Calculated properties

When ordered Mg₁.₅Hg₀.₅Pt [P4/mmm] is calculated with r2SCAN, the D_calc is 10.73 g/cm³, the formation energy with respect to competing phases is 4 meV per atom, the atomisation energy per atom is 3.51 eV per atom and the density of states at the Fermi level is 0.26 per eV per atom.
When RbICl4 [C2/c] is calculated with r2SCAN+rVV10, the volume is 30.5 Å3/atom.
When K2NiF4-type strontium orthostannate [I4/mmm] is calculated with B3LYP, the calculated E_g (direct) is 4.97 eV, the calculated energy gap including spin-orbit interaction is 4.60 eV and the D_calc is 5.59 g/cm³. When Sr2SnO4 (Cmce) is measured, the optical gap is 4.6 eV (roughly, at an unstated temperature, by optical absorption).
We ran r2SCAN on intermetallic LiMg₂In₂ [I4/mmm] and found that its magnetic moment is 0.00 Bohr magnetons per atom.
When intermetallic Sc₂Ni₂Sn [Immm] is calculated with r2SCAN, the r2SCAN electron-phonon resistivity at 300 K in the lowest-resistivity direction is 24.54 μΩ-cm, the ratio of the largest to the smallest principal resistivity calculated with r2SCAN is 3.82, the phonon contribution to the resistivity at 77 K (Ziman formula, r2SCAN meta-GGA) is 5.82 μΩ-cm, the temperature coefficient of the phonon-limited resistivity at 300 K in r2SCAN is 0.358 % per K, the Drude momentum relaxation time at T = 300 K calculated with r²SCAN is 9.7 fs and the plasma energy ħω_p (r2SCAN) is 3.83 eV.
We ran r2SCAN+rVV10 on Tl₃BH₄Br₂ [P3m1] and found that its volume is 21.9 Å3/atom.
When tantalum dioxide [P2₁/c] is calculated with r2SCAN, the volume is 11.7 Å3/atom. In the lab, TaO2 (I41/a) shows a volume of 11.31 Å³/atom (diffraction).
We ran r2SCAN's bands fitted to HSE06's (with spin-orbit coupling) on La₂GeI₂ [R-3m] (temperature: 300, bands: hse06, carriers: holes, doping: 19) and found that its HSE06+SOC band gap of the bands used is 0.61 eV.
We ran r2SCAN on the holmium nickel boride Ho₂Ni₃B₆ [Cmmm] (remark: 4f moments left out; the magnetic order is undecided) and found that its max. atomic moment is 0.30 μB, its saturation magnetization is 0.06 T, its absolute DOS spin polarization at E_F is 17 % and its FM stabilisation energy against the most favourable competing order is 4 meV per magnetic atom.
When Pb3OF4 [Imm2] is calculated with r2SCAN, the volume is 19.1 Å3/atom.
When RbHgScSe3 [Cmcm] is calculated with HSE06, the calculated energy band gap is 2.18 eV.
We ran r2SCAN on barium digermanide [P-3m1] and found that its volume is 27.9 Å3/atom. When BaGe2 (I41/amd) is measured, the volume is 27.76 Å³/atom (diffraction).
When the strontium beryllium oxide Sr₃BeO₄ [R-3c] is calculated with r2SCAN, the ion-clamped dielectric constant (r²SCAN) is 3.38.
When K₅Cs₂O₂I₃ [I4/mmm] is calculated with r2SCAN+rVV10 (remark: without LO-TO splitting), the highest Γ-point phonon frequency is 323 cm⁻¹.
When the calcium rhodium hydride Ca₂RhH₆ [P-3m1] is calculated with r2SCAN, the magnetic moment is 0.00 Bohr magnetons per atom.
When Al2UO6 [C2/m] is calculated with r2SCAN, the ion-clamped dielectric constant (r²SCAN) is 5.24.
When the palladium arsenide Pd₂As [P-62m] is calculated with PBEsol, the logarithmic average phonon frequency ω_log is 7.6 meV, the clean-limit London penetration depth is 69 nm, the clean-limit coherence length is 85 nm, the relative spread of the superconducting gap Δ_k across the Fermi surface is 30 % and the λ⟨ω²⟩ is 103 meV².
We ran HSE06 on the silver gold selenide AgAuSe [Cmcm] and found that its formation energy is -0.15 eV per atom.
We ran LDA on Zr₂BI₂ [P-3m1] and found that its magnetic moment is 0.00 Bohr magnetons per atom.
We ran r2SCAN on the lanthanum palladium germanide LaPd₂Ge₂ [I4/mmm] and found that its D_calc is 8.47 g/cm³, its formation energy with respect to competing phases is -27 meV per atom, its atomisation energy per atom is 4.86 eV per atom and its density of states at the Fermi level is 0.51 per eV per atom.
We ran r2SCAN on LaInBi2 [Cmcm] and found that its volume is 33.1 Å3/atom.
We ran r2SCANh on KRhO2 [R-3m] and found that its magnetic moment is 0.00 Bohr magnetons per atom.
When Ag₂TeBr₆ [R-3] is calculated with r2SCAN+D4, the electron effective mass in the lightest direction is 1.63 m0, the maximum directional electron effective mass is 3.29 m0, the electron effective mass for density of states calculations is 8.23 m0, the energy of the next band above the CBM at the same k-point, relative to the CBM is 0.26 eV, the smallest splitting between the lowest and next conduction bands near the conduction band minimum is 0.01 eV and the hole effective mass in the lightest direction is 2.70 m0.
When CsGeI3 [R3m] is calculated with at 0 K, r2SCAN+rVV10, the max. clamped EO coefficient r_ij is 65.04 pm/V, the maximum clamped electro-optic figure of merit n³r is 1157.9 pm/V and the maximum clamped n³r/ε (ε along the applied field) is 66.08 pm/V.
We ran r2SCAN+rVV10 on the sodium lithium nickel nitride NaLi₂Ni₂N₂ [Cmmm] and found that its calculated energy band gap is 0.00 eV.
We ran crystal optics for second-harmonic generation (r2SCAN+rVV10's bands, shifted to HSE06's gap) on ZnIO₄H [Cc] and found that its minimum phase-matchable second-harmonic wavelength λ_SH is 361 nm and its optical anisotropy Δn (532 nm) is 0.089.
When the yttrium cobalt germanide YCo₂Ge₂ [I4/mmm] is calculated with PBEsol, the electron-phonon resistivity at 300 K is 17.1 μΩ-cm.
When the rhenium cobalt boride ReCoB [Pnma] is calculated with PBEsol, the volume is 9.7 Å3/atom. Experimentally, it has a volume of 9.94 Å³/atom (diffraction).
When BaB₂C₆ [P6/mmm] is calculated with PBEsol, harmonic, the minimum PBEsol ω_opt at Γ (< 0 if imaginary) is 68 cm⁻¹, the ω_max(Γ) (PBEsol, no NAC) is 1372 cm⁻¹, the min ω_ph(q) over cell-doubling q (PBEsol, < 0 if imaginary) is 28 cm⁻¹, the largest imaginary phonon frequency from PBEsol (shown as negative, 0 if none) is 0 cm⁻¹, the PBEsol highest phonon frequency ω_max is 1398 cm⁻¹ and the average phonon frequency (PBEsol) is 741 cm⁻¹.
When AgAuCl4 [I-4] is calculated with optB86b-vdW, the formation energy is -0.48 eV per atom.
We ran r2SCAN on Pd₄Tb₂AsP₃ [P4mm] and found that its formation energy is -0.99 eV per atom.
When intermetallic Sr₄NiPdCu₂ [Pm] is calculated with r2SCAN, the magnetic moment is 0.00 Bohr magnetons per atom.